PBE gives Al8P3As2Sb3 (space group P3m1) a lattice constant a of 4.111 Å and a lattice constant c of 27.13 Å.
PET-OMat-S (machine-learned potential) predicts that Zr$_{2}$PtNi (space group Amm2) has a lowest optical phonon at the zone centre (negative if imaginary) of 115.4 cm⁻¹.
PBE gives the (0001) surface of hexagonal diamond Sn (space group P63/mmc) (3.9 Å film, hydrogen-capped) a surface energy relative to the bulk and H2 molecules of 0.319 J/m².
PBEsol gives the Si$_{Sn}^{×}$ defect in ordered Sn$_{0.125}$Si$_{0.875}$ (space group Pm) ((001) biaxial strain ε = -1% (a {10-10} plane of the underlying hexagonal structure), 32 atoms per cell, tin-rich conditions) a defect formation energy of -0.70 eV.
PBEsol predicts that ordered AgCl$_{0.6}$Br$_{0.4}$ (space group Immm) has a mean electron mass of 0.22 electron masses.
HSEsol gives wurtzite ZnTe (space group P6$_{3}$mc) a computed band gap of 1.93 eV. In experiments on ZnTe (P63mc), the band gap is 2.3 eV (nanostructure, micro-photoluminescence of single nanowires at room temperature).
PBE predicts that KEuAu2Al2 (space group Cm) (remark: doubtful) has a density of states within about 0.4 eV of the Fermi level of 0.924 states/eV per atom and a spin polarisation near the Fermi level of 56.76 %.
LDA gives the (110) surface of B2 RuAl (12.5 Å thick layer) a density of states within about 0.2 eV of the Fermi level of 0.890 states/eV per atom.
r²SCAN+D3(BJ) predicts that the (11-20) surface of ScCu2GaO4 (space group P-3m1) (4.6 Å film) has an electron affinity of 3.24 eV.
PBE gives D019 YAl$_{3}$ (remark: doubtful: it includes the strain energy of another functional's geometry) an energy of formation of -0.44 eV per atom. Experimentally, it has a formation enthalpy of -186 kJ/mol (give or take 0.019, at 298 K, by high-temperature Calvet calorimetry).
PW91 gives the Ga$_{Al}^{×}$ defect (next to 1 As and 3 P) in GaAl$_{2}$PAs$_{2}$ (space group P3m1) (24 atoms per supercell, pure elements as reference) (remark: doubtful: it includes the strain energy of another functional's geometry) a defect formation energy of 0.49 eV.
PBE gives orthorhombic PbF$_{2}$ a volume of 16.9 Å³ per atom. In experiments on PbF2 (Pnma), the volume is 16.01 Å³/atom (diffraction).
r2SCAN gives the Pd$_{Si}^{×}$ defect (site 2 of 2) in PtPdSi$_{2}$ (space group P2$_{1}$/m) (-3% biaxial epitaxial strain on (010) (ordered-phase indexing), 32-atom simulation cell, elemental phases as reference) (remark: doubtful: it includes the strain energy of another functional's geometry) a defect formation energy of 0.97 eV.
PBE+D3(BJ) predicts that WVS₄ (space group C2/m, no. 12) has a volume of 16.9 Å³ per atom.
PBEsol predicts that the (010) surface of TaNbAsP (space group Imm2) (6.8 Å film) has a work function of 4.72 eV.
HSE06 gives the (010) surface of Zn$_{2}$CdHg$_{3}$Te$_{6}$ (space group Cm) (13.4 Å thick layer) an ionization potential of 5.59 eV.
PBEsol predicts that the (11$\bar{2}$0) surface of ZnGeN$_{2}$ (space group R3m) (9.7 Å thick layer) has a computed smallest direct gap of 0.303 eV. As measured, bulk ZnGeN2 (beta-NaFeO2-type orthorhombic, Pna21) has a band gap of 3.4 eV (powder, UV-vis diffuse reflectance).
PBE gives a 2D form of PbSnSe$_{2}$Te a lattice constant a of 4.112 Å and a height between the outermost atoms of 7.714 Å.
r²SCAN+rVV10 gives the (100) surface of ordered W$_{0.5}$Mo$_{0.5}$N (space group Imm2) (4.3 Å thick layer) (remark: doubtful: it includes the strain energy of another functional's geometry) a surface energy of 2.51 J/m².
WC gives the V$_{Sn}^{×}$ defect (site 1 of 2) in ordered Sn$_{0.25}$Ge$_{0.375}$Si$_{0.375}$ (space group Pm) (32 atoms per supercell, pure elements as reference) (remark: doubtful: it includes the strain energy of another functional's geometry) a defect formation energy of 1.66 eV.
MACE-MPA-0 (machine-learned potential) gives ordered Al$_{0.125}$In$_{0.375}$Ga$_{0.5}$As (space group R3m) an elastic constant C44 of 21.57 GPa, a highest zone-centre vibration of the computed cell of 326.3 cm⁻¹ and an energy of mixing from InGaAs2 and AlGaAs2 in the R3m structure of 5.966 meV/atom.
SevenNet-0 (machine-learned potential) predicts that NbSbO5 (space group Cmc21) (remark: doubtful: the cell and its end members may not have kept one structure) has an energy of mixing from Sb2O5 and Nb2O5 in the Cmcm structure of 26.23 meV/atom.
HSEsol predicts that a 2D form of SnBiSbTe$_{4}$ (space group R3m) (number of layers: 2) (remark: doubtful) has an electron affinity of 4.40 eV.
PBEsol gives a 2D form of Hf$_{2}$ZrSe$_{6}$ an electron affinity of 5.10 eV.